When Ti2IrCu5 in C222 is calculated with PBEsol, the energy of formation is -0.2 eV/atom.
We ran PET-MAD-S 1.6+D3(BJ) (machine-learned potential) on NaCaP in P-62m and found that its energy of formation is -1.0 eV/atom.
We ran PBEsol on LiBa2CuSb2 in P-6m2 and found that its elastic constant C33 is 58.21 GPa, its elastic constant C44 is 29.49 GPa, its Poisson's ratio (Hill average) is 0.217, its longitudinal speed of sound in a polycrystal is 3.774 km/s, its transverse speed of sound in a polycrystal is 2.269 km/s and its elastic Debye temperature is 242.7 K.
When hydrogen in Pa-3 (external pressure of 2 GPa) is calculated with PET-OMAD-S+D3(BJ) (machine-learned potential), the lowest optical phonon at the zone centre (negative if imaginary) is -349.6 cm⁻¹.
We ran SevenNet-0 (machine-learned potential) on manganese thiogallate in I-4 ((001)-plane biaxial strain: +1.5%) and found that its volume is 23 Å³/atom. As measured, unstrained MnGa2S4 (C2/c) has a volume of 20.77 Å³/atom (diffraction).
When K2ScTlI6 in R3 is calculated with PBEsol, the energy of formation is -1.4 eV/atom.
When Ba2NiTeO6 in Fm-3m is calculated with HSE06 (remark: not the ground state), the largest spin moment on one atom is 1.786 μB.
When ordered Cs0.25Rb0.25K0.5I in P2/m (external pressure of 4 GPa) is calculated with HSE06+BSE, the refractive index at 589 nm with excitons is 2.017.
When PdSe2F in C2221 is calculated with HSE06 (remark: without LO-TO splitting), the top optical phonon is 304 cm-1.
We ran r2SCAN on ordered InP0.75Sb0.25 in Amm2 and found that its lattice constant a is 4.288 Å, its lattice constant b is 8.595 Å, its lattice constant c is 12.15 Å, its density is 4.997 g/cm³, its mean distance to the nearest neighbour is 2.593 Å and its shortest distance from In to its first shell of neighbours is 2.547 Å.
When BaNbP2O8 in C2/m is calculated with HISS (remark: doubtful: a missing or small moment may come from starting with too little spin, or none), the calculated band gap is 0.0 eV.
When HfSi2C3 in Pmm2 is calculated with r2SCAN, the volume is 12 Å³/atom.
We ran PET-OMAD-S (machine-learned potential) on Ru2CuAl6 in P-3m1 (remark: without LO-TO splitting) and found that its top optical phonon is 317 cm-1.
When lithium cyanamide in R-3m is calculated with HSE06, the energy of formation is -0.7 eV/atom.
We ran SevenNet-l3i5 (machine-learned potential) on Pb3CdSSe3 in R3m and found that its volume is 28 Å³/atom.
When Li2HfIn3 in P4/mmm is calculated with HSE06, the calculated band gap is 0.0 eV.
We ran WC on CsK2Cu3As2 in R-3m and found that its calculated smallest direct gap is 0.947 eV.
We ran HSE06 on BaAgSn3 in I4mm (cell parameters taken from BaCuSn3) and found that its density of states within about 0.2 eV of the Fermi level is 0.197 states/eV per atom.
When CdAs2PbO6 in R3 is calculated with MACE-MPA-0 (machine-learned potential), the volume is 18 Å³/atom.
When PbSn5Se6 in C2/m (+1.2% shear, axes [001] and [010]) is calculated with PBEsol (remark: without LO-TO splitting), the top optical phonon is 144 cm-1.
When rutile germanium dioxide (-2% uniaxial strain parallel to [110]) is calculated with r2SCAN, the static permittivity is 12. As measured, unstrained GeO2 (P42/mnm) has a static permittivity of 14.5 (single crystal, in the basal plane, infrared reflectance).
When GaVO4 in I-4 is calculated with r2SCAN, the shear modulus (Hill average) is 9.09 GPa, the Young's modulus (Hill average) is 20.58 GPa, the elastic constant C11 is 31.84 GPa, the elastic constant C12 is -15.81 GPa and the elastic constant C13 is 6.29 GPa.
When half-Heusler CoNbSb is calculated with HSE06, the energy of formation is -0.1 eV/atom.
We ran AM05 on NbNi2Si2 in Fmmm and found that its calculated band gap is 0.0 eV.